When GeS in Cmc21 is calculated with HSE06, the computed least direct gap is 1.54 eV. When GeS (Pnma) is measured, the smallest direct gap is 1.7 eV (single crystal, 20 K, photoreflectance).
We ran r2SCAN+U on ScV$_2$O$_4$ in I4$_1$/amd, No. 141 and found that its computed least direct gap is 0.38 eV.
When Sr$_2$(CN$_2$)Cl$_2$ in C2/m, No. 12 is calculated with HSE06, the computed least direct gap is 5.91 eV.
We ran HSE06 on Sr2TeBr2 in R-3m and found that its computed least direct gap is 4.03 eV.
We ran HSE06 on ZnAs$_2$ in I4$_1$22, No. 98 and found that its computed least direct gap is 1.54 eV. In experiments on ZnAs2 (P21/c), the band gap is 0.92 eV.
When MnTi$_2$S$_6$ in P$\bar{3}$m1, No. 164 is calculated with HSE06, the computed least direct gap is 1.10 eV.
When BaSr$_3$O$_4$ in Pm$\bar{3}$m, No. 221 is calculated with HSE06, the computed least direct gap is 3.93 eV.
We ran r2SCAN on Si$_3$As$_4$ in P$\bar{4}$3m, No. 215 and found that its computed least direct gap is 0.78 eV.
When layered perovskite Sr$_2$Nb$_2$O$_7$ in Cmc2$_1$, No. 36 is calculated with r2SCANh, the computed least direct gap is 4.24 eV, the computed band gap with spin-orbit coupling is 4.05 eV, the density is 5.18 g/cm³ and the energy above competing phases is -10 meV/atom. In experiments on Sr2Nb2O7 (Cmc21), the band gap is 3.9 eV (layered perovskite), the band gap is 4.1 eV ((110) layered perovskite) and the density is 5.1 g/cm³ (X-ray density).
We ran r2SCAN on rhombohedral LaOF in R-3m and found that its computed least direct gap is 4.67 eV.
When Ruddlesden-Popper Ba$_2$SnO$_4$ is calculated with r2SCAN0, the computed least direct gap is 6.15 eV, the density is 6.72 g/cm³ and the energy above competing phases is -29 meV/atom. As measured, Ba2SnO4 (I4/mmm) has a density of 6.4 g/cm³ (nanostructure, experimental, nanocrystalline powder, hydrostatic in toluene).
We ran HSE06 on NaLaTa2O7 in I-4m2 and found that its computed least direct gap is 4.13 eV, its density is 6.53 g/cm³ and its energy above competing phases is 46 meV/atom.
We ran HSE06 on Be5Te3Se2 in C2 and found that its computed least direct gap is 3.24 eV.
We ran HSE06 on Ca$_4$SiN$_4$ in P2$_1$/c, No. 14 and found that its computed least direct gap is 2.46 eV.
We ran HSE06 on Y$_6$RuO$_{12}$ in R$\bar{3}$, No. 148 and found that its computed least direct gap is 1.08 eV.
We ran HSE06 on Ho$_2$Hf$_2$O$_7$ pyrochlore (remark: 4f levels left out) and found that its computed least direct gap is 4.56 eV.
When YBiTe in Pnma is calculated with HSE06, the computed least direct gap is 0.97 eV.
We ran HSE06 on La$_2$ZrO$_5$ in Pnma, No. 62 and found that its computed least direct gap is 5.26 eV, its computed band gap with spin-orbit coupling is 5.25 eV, its density is 5.99 g/cm³ and its energy above competing phases is 21 meV/atom.
When Cu$_2$SnO$_3$ in Cmc2$_1$, No. 36 is calculated with HSE06, the computed least direct gap is 1.01 eV.
We ran HSE06 on Ge3TeSe2 in C2/m and found that its computed least direct gap is 0.33 eV.
We ran HSE06 on CdSiN2 in Pna21 and found that its computed least direct gap is 3.35 eV and its computed band gap with spin-orbit coupling is 2.80 eV.
When Ca$_2$GaSbN$_4$ in Pmn2$_1$, No. 31 is calculated with HSE06, the computed least direct gap is 2.15 eV.
We ran HSE06 on Sr4Al6O12Se in I-43m and found that its computed least direct gap is 4.14 eV and its computed band gap with spin-orbit coupling is 4.05 eV.
We ran r2SCAN on ZrSnTe$_4$ in Cmc2$_1$, No. 36 and found that its computed least direct gap is 0.56 eV.